Calculated properties

According to DFT-PBE, Ag2Se (Fm-3m) (-2.4% biaxial strain in the (001) plane) has an average volume per atom of 22.2 Å^3/atom. When unstrained Ag2Se (P212121) is measured, the volume is 19.86 Å³/atom (290 K, diffraction).
At the DFT-PBEsol level, Rb2MgC2O6 (R-3m) shows a formation energy of -1.96 eV per atom.
According to DFT-PBEsol, TiMoH (Cm, monoclinic) (-3% uniaxial strain along [001], other dimensions held) has an avg. NN distance rNN of 1.824 Å, a d_min(Ti–first shell) of 1.849 Å and a maximum first-shell bond length around titanium of 1.849 Å.
According to DFT-PBEsol, Li3In (Fm-3m, cubic) has a second-order elastic constant C44 of 28.52 GPa, a Voigt-Reuss-Hill Poisson ratio ν_VRH of 0.252, a polycrystalline longitudinal sound velocity of 3.866 km/s, an aggregate shear-wave velocity VS of 2.227 km/s and a Debye temperature from elastic constants of 282.3 K.
At the optB88-vdW level, CdZnSe2 (R3m, rhombohedral) shows an average volume per atom of 27.0 Å^3/atom.
According to PET-OMat-S (machine-learned potential), Cd5HgTe6 (P3m1) has a bulk modulus B of 32 GPa.
According to DFT-PBE, α-quartz GeO2 (P3121) (+1.5% uniaxial strain along [11-20], other dimensions held) has an avg. NN distance rNN of 1.768 Å, a d_min(O–first shell) of 1.767 Å and a maximum first-shell bond length around oxygen of 1.772 Å.
According to DFT (LDA), an atomically thin sheet of InTe (indium monotelluride) has an EA of 3.95 eV.